We ran rMS-RPBEl on AsAt3 (R-3) and found that its reciprocal of the direction-averaged inverse hole effective mass is 1.103 mₑ. We ran DFT-r2SCAN on AuTi4SiN2 (P-6m2) and found that its E_f is -1.3 eV atom⁻¹. When IrB4 (R-3m) is calculated with HISS+SOC, the calculated bandgap energy is 0.0 eV. When AlBAs2 (P-4m2) (-0.8% uniaxial strain parallel to [001]) is calculated with TPSSh, the calculated direct band gap is 1.308 eV. We ran DFT-r2SCAN on Ir6CoFe2 (P-31m) (+4.5% (0001) biaxial strain) and found that its magnetic moment per atom is 0.9 μB/atom. When VLuO4 (Cmcm) is calculated with SevenNet-0+D3(BJ) (machine-learned potential), the atomic volume is 14 A^3/atom. In experiments on VLuO4 (I41/amd), the volume is 12.80 Å³/atom (298 K, diffraction). When Al5InN4P2 (P3m1) is calculated with DFT-r2SCAN, the atomic volume is 14 A^3/atom. When Ga2Al3InN6 (Cm) (+1.5% (001) biaxial strain) is calculated with PET-OMAD-S+D3(BJ) (machine-learned potential), the atomic volume is 12 A^3/atom. We ran rVV10 on GaInSeTe (P3m1) ((0001) biaxial strain, ε∥ = -1.5%, ε⊥ = 0) and found that its E(ε) − E(0) is 3.636 meV/atom and its average in-plane stress (tensile positive) is -1.282 GPa. When RuRbO3 (R-3m) is calculated with DFT-r2SCAN, the atomic volume is 15 A^3/atom. When BiAuOTe (Cmme) (external pressure of 1.5 GPa) is calculated with DFT-PBEsol (remark: without LO-TO splitting), the highest Γ-point phonon frequency is 378 cm⁻¹. We ran PET-OMAD-S (machine-learned potential) on Mo2Ti (Cmmm) and found that its atomic volume is 15 A^3/atom. We ran MACE-MPA-0 (machine-learned potential) on In2AlMg (I-4m2) (-1.5% (001) biaxial strain) and found that its frequency of the lowest Γ-point optical mode (negative values denote imaginary frequencies) is 71.73 cm⁻¹. We ran DFT-PBEsol on PdLaSi (P-6m2) (-1.2% uniaxial strain parallel to [1-100]) and found that its DOS near EF (about ±0.2 eV) is 0.786 states/eV per atom, its mean magnitude of the group velocity on the Fermi surface is 3.642 10⁵ m/s, its E(ε) − E(0) is 0.776 meV/atom and its longitudinal stress in uniaxial tension (+) or compression (−) is -0.959 GPa. We ran LAK on Ti3N4 (R-3m) (at the lattice parameters of Zr3N4) (remark: doubtful: so small a gap may close between the k-points) and found that its calculated bandgap energy is 0.0 eV. As measured, unstrained Ti3N4 (phase not stated) has an optical gap of 0.93 eV. When Y2MgF8 (C2/m) (-1.5% uniaxial strain parallel to [010]) is calculated with DFT-PBEsol, the E(ε) − E(0) is 1.636 meV/atom and the longitudinal stress in uniaxial tension (+) or compression (−) is -2.709 GPa.